DFT results

Crystal  Symmetry  Case  experiment  Functional  Remark  Result
ZrTa7C4  Pm  -  -  HSEsol  -  density of states within about 0.4 eV of the Fermi level 0.296 states/eV per atom
FeNi2B  Pnma  +0.5% biaxial strain in the (001) plane  -  TM  -  calculated band gap 0.00 eV
In2BP2As  I-4m2  -  -  HSE06 hybrid DFT  -  calculated band gap 0.71 eV
ordered Cu2Cd0.5Hg0.5Br4  Amm2  -  -  HSE06 hybrid DFT  -  calculated smallest direct gap 1.889 eV
Ti3Ta2AlC2  P3m1  -  -  DFT (PBEsol)  -  volume 14.1 Å³/atom
TaTi3C2V2  Pmm2  -  -  r2SCAN meta-GGA  -  density 6.605 g/cm³; mean distance to the nearest neighbour 2.267 Å; lattice constant a 2.878 Å; lattice constant b 5.525 Å; lattice constant c 7.121 Å; mean distance from the V site to its 10 nearest neighbours 2.852 Å
PtZrSe3Te  Pm  +1.5% uniaxial strain along [001], other dimensions held  -  DFT-LDA  -  density of states within about 0.2 eV of the Fermi level 0.209 states/eV per atom
ordered Rb0.5K0.5BaSb  P-6m2  -  -  r2SCAN meta-GGA  -  density 4.463 g/cm³; mean distance to the nearest neighbour 3.578 Å; lattice constant a 6.070 Å; lattice constant c 14.99 Å; mean distance from the Rb site to its 14 nearest neighbours 3.953 Å
Mn3P  Cmcm  -  Mn3P (I-4): volume 12.13 Å³/atom (diffraction)  DFT (PBEsol)  not the ground state  volume 11.0 Å³/atom
HfSi3S8  C2/m  -  -  DFT-LDA  doubtful: it includes the strain energy of another functional's geometry  formation energy -0.74 eV/atom
Yb3Ag2HgGe3  Imm2  -  -  SevenNet-l3i5 (machine-learned potential)  -  bulk modulus 57 GPa
BaSrCa2As2O  I4mm  -  -  SevenNet-l3i5 (machine-learned potential)  -  bulk modulus 46 GPa